Calculated properties

According to PET-OMAD-S (machine-learned potential), Zr2HfN3 [P-3m1, #164] (remark: without LO-TO splitting) has a highest phonon wavenumber at q = 0 (without LO–TO splitting) of 551 cm^-1.
At the LDA level, a two-dimensional crystal of tantalum disulfide [R-3m, #166] (1-layer slab) shows a cleavage energy of 0.35 J/m².
At the AM05 level, a (0001) surface slab of titanium (approximately 12 Å thick, with Zr on the outermost Ti sites) shows a theoretical VBM–CBM gap of 0.00 eV.
According to PBE, an Al2NiRu(110) slab [P4/mmm, #123] (8.4 Å thick layer) has a mean density of states in a window of roughly ±0.2 eV centred on EF of 0.545 states/eV per atom.
At the PBE level, a two-dimensional crystal of 3R-tungsten disulfide (1-layer slab) shows a theoretical VBM–CBM gap of 1.92 eV. Measurements on WS2 (R3m) find a band gap of 2.38 eV (nanostructure, 1 layer, 295 K, scanning tunnelling spectroscopy).
At the r²SCAN level, Ga3BAs4 [P-43m, #215] shows a CBM effective mass of 0.22 m₀.
At the PBE+D3(BJ) level, a two-dimensional crystal of 1T-platinum diselenide (1-layer slab) shows a cleavage energy of 0.65 J/m².
According to PBEsol, a gamma-CuTi-type AgZr(110) slab (9.7 Å thick layer) has a WF of 4.21 eV.
According to PBE+D3(BJ), an InGa2AsSb2(100) slab [I-4m2, #119] (11.0 Å thick layer) has a theoretical VBM–CBM gap of 0.00 eV.
At the PBE level, Sn2GeSi3N8 [Pm] shows a cell length a of 8.100 Å, a lattice parameter b of 3.110 Å, a unit-cell parameter c of 8.174 Å, a crystal density of 4.655 g cm⁻³, a mean nearest-neighbour (NN) spacing of 1.800 Å and an angle β between the conventional lattice vectors a and c of 118.7 degrees.
According to MACE-MPA-0 (machine-learned potential), a copper dopant on a palladium site in Cd3Pd [Pm-3m, #221] (1 of 8 replaced) has a substitutional energy of 1.17 eV.
According to RPBE, a (110) film of VPtSi (about 8 Å thick (on the ordered crystal's own axes)) has a magnetization M of 0.31 μB/atom.
At the PBEsol level, a Cu4OSe(110) slab [P-43m, #215] (6.6 Å thick layer) shows an electron affinity χ of 4.61 eV.
According to PBEsol, a GaIn2Sc3N6(010) slab [C2/m, #12] (9.6 Å thick layer) has a valence band maximum below the vacuum level of 4.16 eV.
According to MACE-MPA-0 (machine-learned potential), Ni3Pd [Pmmm, #47] has a B0 of 189 GPa.
At the PBEsol level, a GaHgScO4(11-20) slab [R3m, #160] (6.7 Å thick layer) shows a surface formation energy of 0.69 J/m².
According to PBEsol, an indium dopant on a mercury site in ZnHgCdTe3 [P3m1, #156] (1 in every 4, with -2.4% equibiaxial strain parallel to (0001) in the ordered crystal's frame) has a substitutional energy of 0.32 eV.
At the SevenNet-l3i5 (machine-learned potential) level, In8NiCuAg2 [P422, #89] shows an atomic volume of 21.4 A^3/atom.
According to r²SCAN, VWSe4 [P-6m2, #187] has a mean density of states in a window of roughly ±0.4 eV centred on EF of 0.166 states/eV per atom, a spin polarization near the Fermi level of -24.78 % and a largest single-site spin moment (m_max) of 1.090 μB.
According to PBEsol, a ZnSiSb2(11-20) slab [R3m, #160] (10.7 Å thick layer) has a surface formation energy of 0.52 J/m².
At the PBEsol level, a nitrogen dopant on an oxygen site in layered TiLiO2 [R-3m, #166] (1 of 14 replaced) shows a cell length a of 2.892 Å, a unit-cell parameter c of 14.77 Å, an average distance from the impurity site to the 6 nearest atoms of 2.038 Å and an atomic volume change ΔΩ/Ω0 of 0.796 %.
According to SevenNet-0 (machine-learned potential), TiHf2CN2 [P3m1, #156] has an atomic volume of 11.3 A^3/atom.
At the PBE level, a neutral oxygen self-interstitial in Hf2CO [R-3m, #166] (relative to the pure elements, supercell of 28 atoms) (remark: doubtful: it includes the strain energy of another functional's geometry) shows an E_form of -3.73 eV.
At the LAK level, WHfO4 [Pc, #7] (remark: doubtful: it includes the strain energy of another functional's geometry) shows a formation energy of -2.78 eV atom⁻¹.
At the PET-OMat-S (machine-learned potential) level, a NiCo2FeB2(110) slab [Fmm2, #42] (7.2 Å thick layer) shows a surface formation energy of 2.43 J/m².
According to LDA, Ge3Si3N8 [C2, #5] has a theoretical VBM–CBM gap of 3.16 eV.
According to PBE, a neutral carbon self-interstitial in 4H-silicon carbide (supercell of 32 atoms) has a maximum host-atom displacement Δr_max of 0.681 Å.
At the HSE06 level, the (11-20) surface of GaAlAs2 [P3m1] (4.0 Å film) shows an electron affinity χ of 3.46 eV.
At the TPSS level, a lead dopant on an indium site (next to 3 As and 1 P) in CuPt-ordered In2PAs [R3m, #160] (1 of 14 replaced) (remark: doubtful: it includes the strain energy of another functional's geometry) shows a substitutional energy of 1.08 eV.
At the PBE+D3 level, a two-dimensional crystal of Sb4S3Se3 [P2/m, #10] (layer count 2) shows a CBM effective mass of 0.14 m₀.
According to HSE06, In2GaScO6 [R3, #146] has a theoretical VBM–CBM gap of 4.28 eV.
At the MACE-MPA-0 (machine-learned potential) level, Fe3Co3Ni2Pd [P31m] shows a B0 of 166 GPa.